First-principles data

PET-OMat-S (machine-learned potential) run on Ge3N4 (I-43d, #220) finished: direction-averaged lattice contribution to the thermal conductivity at 300 K = 61.30 W m-1 K-1, Tr(κL)/3 at 300 K with zero isotopic mass variance = 70.03 W m-1 K-1
DFT (r2SCAN) run on Ag3BiCd2O6 (C2/m, #12), ε_biax = -3% in the (010) plane, all other strains zero (remark: without LO-TO splitting) finished: ω_max(Γ) = 649 cm⁻¹
DFT (r2SCAN) run on Pb2S2Se3Sn3 (Imm2, #44) finished: volume = 27.5 Å3/atom
PBEsol+D3(BJ) run on BeCu2GeSe4 (I-42m, #121) finished: DOS near EF (about ±0.4 eV) = 0.180 states/eV per atom
hybrid DFT (HSE06) run on Rh5Ti (Cmmm, #65), P = 10 GPa finished: DOS near EF (about ±0.2 eV) = 0.640 states/eV per atom
DFT (PBEsol) run on BaS2 (I4/mcm), +0.5% biaxial strain in the (001) plane finished: theoretical Eg = 1.29 eV; vs expt.: BaS2 (C2/c): band gap 2.72 eV (nanostructure, diffuse reflectance)
hybrid DFT (HSE06) run on AgCdGaSe3 (Cm) finished: theoretical Eg = 0.83 eV
rVV10 run on ordered Hf0.5Zr0.5S1.5Te0.5 (P3m1, #156), ε_biax = -0.75% in the (0001) plane (remark: without LO-TO splitting) finished: ω_max(Γ) = 321 cm⁻¹
DFT-LDA run on ordered K0.5Na0.5CuSe (P-3m1, #164), ε_biax = -3% in the (0001) plane finished: energy relative to the unstrained structure = 21.97 meV per atom, avg. in-plane stress (+ = tension) = -6.026 GPa
PET-OMat-S (machine-learned potential) run on Co4Ni (I4/m, #87) finished: c44 = 139.2 GPa, highest Γ-point phonon frequency of the simulation cell = 244.2 cm⁻¹, ν (Hill average) = 0.263, polycrystalline longitudinal elastic wave velocity vl = 5.719 km s⁻¹, polycrystalline shear wave velocity = 3.241 km s⁻¹, Debye temperature from elastic wave velocities = 485.0 K
vdW-DF-cx run on BrCl2K (R-3m, #166) finished: volume = 28.8 Å3/atom
hybrid DFT (HSE06) run on AsCa2MgP (Cmc2_1, #36) finished: theoretical Eg = 2.06 eV
hybrid DFT (HSE06) run on K4ZnP2 (R-3m) finished: theoretical Eg = 1.75 eV
HSE06+D3(BJ) run on P (P2/m), +1% uniaxial strain along [010] finished: DOS near EF (about ±0.2 eV) = 0.005 states/eV per atom, energy relative to the unstrained structure = 0.964 meV per atom, uniaxial normal stress (compression negative) = 1.696 GPa
HSE12+SOC run on LuMo5 (P4/mmm), +1% uniaxial strain along [100] finished: volume = 16.9 Å3/atom
LAK run on Ta8ZrNb (P-1) finished: theoretical Eg = 0.00 eV
rVV10 run on PtS2SeSnTe (C2/m, #12) finished: arithmetic mean of the Voigt and Reuss shear moduli = 21.89 GPa, polycrystalline Young's modulus (Hill) = 55.38 GPa, highest Γ-point phonon frequency of the simulation cell = 281.1 cm⁻¹, alloy formation enthalpy from the P2/m parent compounds SnPtS2Te2 and SnPtS2Se2 = -0.505 meV per atom, ν (Hill average) = 0.265
DFT (PBEsol) run on BiSTe (C2/m, #12), uniaxial strain ε = +3.6% along [010] finished: a-axis lattice constant = 14.80 Å, b-axis lattice constant = 4.396 Å, lattice constant c = 5.660 Å, volumetric mass density = 6.683 g cm⁻³, average nearest-neighbor distance = 2.727 Å, minimum first-shell coordination distance d_min of S = 2.686 Å
DFT (r2SCAN) run on Ge6HfTaTi (P2, #3) finished: volumetric mass density = 9.473 g cm⁻³, average nearest-neighbor distance = 2.676 Å, a-axis lattice constant = 4.980 Å, b-axis lattice constant = 6.852 Å, lattice constant c = 4.990 Å, conventional unit-cell parameter β = 119.8 deg
hybrid DFT (HSE06) run on C2InPTa4 (P-6m2, #187) finished: volume = 14.5 Å3/atom
DFT (r2SCAN) run on wurtzite AlN (P63mc), -0.75% biaxial strain in the (11-20) plane finished: lowest optical phonon frequency at Γ (imaginary shown as negative) = 249.3 cm⁻¹, direction-averaged lattice contribution to the thermal conductivity at 300 K = 348.5 W m-1 K-1, lattice thermal conductivity perpendicular to the c axis at 300 K = 359.8 W m-1 K-1, lattice thermal conductivity parallel to c (300 K) = 325.7 W m-1 K-1, Tr(κL)/3 at 300 K with zero isotopic mass variance = 348.9 W m-1 K-1; vs expt.: unstrained AlN (P63mc): thermal conductivity 285 W/(m K) (295 K); unstrained AlN (hexagonal, P63mc): thermal conductivity 285 W/(m K); unstrained AlN (wurtzite, P63mc): thermal conductivity 2.85 W/(cm K), or 285 W/(m K) (300 K, highest measured value)
AM05 run on Ca2IrPt3 (R-3m) finished: volume = 18.0 Å3/atom
hybrid DFT (HSE06) run on YAgSe2 (C2/m) finished: Se–neighbour distance averaged over the 5 closest atoms = 2.808 Å
PET-OMat-S+D3(BJ) (machine-learned potential) run on AuBr2Cs (C2/m, #12) finished: volume = 55.2 Å3/atom